DFT results

As measured, SrHfO3 (Pnma) has a band gap of 6.1 eV (film, spectroscopic ellipsometry). We ran PBE0@PBE on strontium hafnium oxide (Cmcm) and found that its calculated smallest direct gap is 6.559 eV. As measured, Ga4 Se7 Sn1 (Pc) has a band gap of 2.55 eV (monoclinic, single crystal). When Ga4 Se7 Sn1 (Pc) is calculated with HSE06@PBE, the calculated smallest direct gap is 2.583 eV.